| crystal | symmetry | system | experiment | theory | remark | result |
|---|---|---|---|---|---|---|
| TiMo2Se2Te4 | P3m1 | - | - | MS1 | doubtful: so small a gap may close between the k-points | computed energy gap 0.02 eV |
| CdGa2La3Rh2 | #38 | - | - | DFT-HSE06 | without LO-TO splitting | highest optical phonon frequency at Γ 181 1/cm |
| C4H12Br4CuN2 | #15 | at a pressure of 12 GPa | - | HSE06+D3 | - | cell volume per atom 8.8 Å3/atom |
| PbSnO2 | Pmmn | - | - | DFT-HSE06 | - | absorption edge at α = 10 μm⁻¹ 1.008 eV; reflectance at 589 nm 21.82 %; refractive index at a wavelength of 589 nm 2.477; k (589 nm) 0.764; refractive index at a wavelength of 193 nm 1.721; k (193 nm) 1.529 |
| tetragonal O3RuSr | #140 | under biaxial strain of -1.2% in the (100) plane | unstrained O3RuSr (Pnma): ordered moment 1.4 μB (for Ru, neutron powder diffraction) | vdW-DF-C09 | - | mean density of states in a window of roughly ±0.2 eV centred on E_F 0.626 states/eV per atom; spin polarization near the Fermi level -14.44 %; highest spin moment of any atom 0.935 μB |
| NiSe2 | #12 | - | - | r²SCAN+rVV10 | - | mean density of states in a window of roughly ±0.2 eV centred on E_F 0.530 states/eV per atom |
| Eu2Pt | #225 | - | - | DFT-HSE06 | - | total magnetic moment per atom 4.71 μB per atom |
| Cu2MgZn6 | #12 | - | - | DFT-HSE06 | - | computed energy gap 0.00 eV |
| InSe | - | sheet, -0.8% uniaxial strain along a shortest lattice vector | - | PBE0@PBE | - | computed energy gap 2.92 eV |
| HfNi2Rh5 | #139 | - | - | DFT-r2SCAN | - | enthalpy of formation -0.33 eV per atom |
| Bi3Ga3InP | #25 | - | - | DFT-PBEsol | - | mean density of states in a window of roughly ±0.2 eV centred on E_F 0.137 states/eV per atom |
| KTlCdSnS4 | I222 | - | - | PET-OMat-S+D3(BJ) (machine-learned potential) | - | enthalpy of formation -0.77 eV per atom |